Computed values

When CuNiAl12 (R-3, #148) is calculated with TM, the average DOS within approximately ±0.4 eV of the Fermi level is 0.397 states/eV per atom and the excess enthalpy over a mechanical mixture of R-3 NiAl6 and R-3 CuAl6 is -0.213 meV atom⁻¹.
When Ag2GeSSe2(100) (Cmc2_1, #36) (d_slab = 6.1 Å) is calculated with r2SCAN+D3(BJ)-ATM, the ionization energy is 5.68 eV.
When neutral zinc on the magnesium site (site 3 of 3) in Mg5ZnO6 (P4/mmm, #123) (48 atoms/cell) is calculated with HSE06, the theoretical largest energy gap near the Fermi level is 4.615 eV and the theoretical electronic gap between occupied and empty levels is 4.615 eV.
We ran r²SCAN on neutral fluorine in an interstitial position in SnTe (P-3m1, #164) (36 atoms/cell) and found that its average DOS within approximately ±0.4 eV of the Fermi level is 0.159 states/eV per atom.
When ScZr5Ru4 (P4/mmm, #123) is calculated with OFR2 (remark: doubtful: it includes the strain energy of another functional's geometry), the ΔEf is -0.48 eV/atom.
We ran HSEsol on Li4CuNCl2(100) (Immm, #71) (d_slab = 7.2 Å) and found that its ionization energy is 4.08 eV.
We ran PBEsol on FeTeO3F(001) (P2_1/c, #14) (d_slab = 6.2 Å) (remark: not the ground state) and found that its conduction band minimum below the vacuum level is 4.85 eV.
When LiSrP (P6_3/mmc, #194) is calculated with GW (G₀W₀@r2SCAN), the theoretical smallest direct gap is 2.403 eV.
When Hf3PtCu2Zn3(10-10) (P-62m, #189) (d_slab = 5.9 Å) is calculated with HSE06 (remark: doubtful: it includes the strain energy of another functional's geometry), the surface energy γ is 2.17 J/m².
We ran PBEsol on ordered Mg0.5Zn0.5Sc(110) (P4mm, #99) (d_slab = 6.6 Å) and found that its E_vac − EF is 3.31 eV.
In experiments on GeO2 (rutile, P42/mnm), the band gap is 4.68 eV (10 K, optical absorption). We ran HSE06 on α-PbO2-type GeO2 (Pbcn, #60) and found that its theoretical largest energy gap near the Fermi level is 4.024 eV and its theoretical electronic gap between occupied and empty levels is 4.024 eV.
When GaScO3 (R3c) is calculated with MACE-MPA-0 (machine-learned potential), the ΔEf is -2.80 eV/atom.